Comparing methods with experiment: formation energy

Li7Sn2 (Cmmm). Measurements give -360.9 kJ/mol, or -0.4156 eV/atom (formation enthalpy, powder, calorimetry) and -366.3 kJ/mol, or -0.4218 eV/atom (formation enthalpy, powder, 298 K). Calculations give -0.382 eV/atom with PBE, -0.403 eV/atom with PET-OMAD-S (machine-learned potential), -0.36 eV/atom with AM05, -0.403 eV/atom with PBEsol and -0.41 eV/atom with r²SCAN.

β-NiAl. In the lab it is -28.3 kcal/mol, or -0.614 eV/atom (formation enthalpy, CsCl type, 298 K), -118 kJ/mol, or -0.611 eV/atom (formation enthalpy, β′, 298 K) and -117.6 kJ/mol, or -0.60927 eV/atom (formation enthalpy, 298 K, solid alloy from solid Ni and Al). Calculations give -0.657 eV/atom with PBE, -0.675 eV/atom with r²SCAN0, -0.733 eV/atom with PBE0, -0.705 eV/atom with LDA and -0.718 eV/atom with HSE06.

BiI3-type ErI3. In the lab it is -586 kJ/mol, or -1.52 eV/atom (formation enthalpy, hexagonal) and -586.2 kJ/mol, or -1.519 eV/atom (formation enthalpy, 298 K). Calculations give -1.597 eV/atom with r²SCAN+rVV10, -1.401 eV/atom with optB86b-vdW and -1.399 eV/atom with rev-vdW-DF2.

scheelite-type RbReO4. In the lab it is -256.9 kcal/mol, or -1.857 eV/atom (formation enthalpy, 298 K). Calculations give -1.875 eV/atom with HSE06, -2.05 eV/atom with r²SCAN, -1.949 eV/atom with PBE, -1.927 eV/atom with PBEsol and -1.935 eV/atom with SevenNet-0 (machine-learned potential).

Cs2Te (Pnma). In the lab it is -363 kJ/mol, or -1.254 eV per atom (formation enthalpy, at 298.15 K, by solution calorimetry) and -361.42 kJ/mol, or -1.2486 eV/atom (formation enthalpy, solution calorimetry). Calculations give -1.205 eV/atom with HSE06+D3, -1.033 eV/atom with PBEsol, -1.025 eV/atom with PBE, -1.239 eV/atom with r²SCAN and -1.205 eV/atom with LDA.

GdCl3 (P63/m). In the lab it is -245 kcal/mol, or -2.66 eV/atom (formation enthalpy, 298 K), -239.6 kcal/mol, or -2.598 eV/atom (formation enthalpy, 298 K, critical evaluation of experiments) and -1008 kJ/mol, or -2.6118 eV/atom (formation enthalpy, 298 K). Calculations give -2.298 eV/atom with PBE, -2.463 eV/atom with PET-OMat-S (machine-learned potential), -2.691 eV/atom with r²SCAN+rVV10, -2.359 eV/atom with PBEsol and -2.603 eV/atom with r²SCAN.

orthorhombic Ni2Si. Measurements give -132 kJ/mol, or -0.455 eV/atom (formation enthalpy, anti-PbCl2 type, low-temperature form, 298 K). Calculations give -0.567 eV/atom with HSE06, -0.63 eV/atom with PBEsol, -0.547 eV/atom with PBE, -0.529 eV/atom with r²SCAN and -0.645 eV/atom with LDA.

α-Ag2S. Measurements give -32.59 kJ/mol, or -0.1126 eV/atom (formation enthalpy, alpha orthorhombic), -32 kJ/mol, or -0.111 eV/atom (formation enthalpy, rhombic, 298 K), -7.73 kcal/mol, or -0.112 eV/atom (formation enthalpy, α, acanthite, 298 K) and -7.6 kcal/mol, or -0.11 eV/atom (formation enthalpy, β, acanthite). Calculations give -0.028 eV/atom with PBEsol and -0.015 eV/atom with LDA.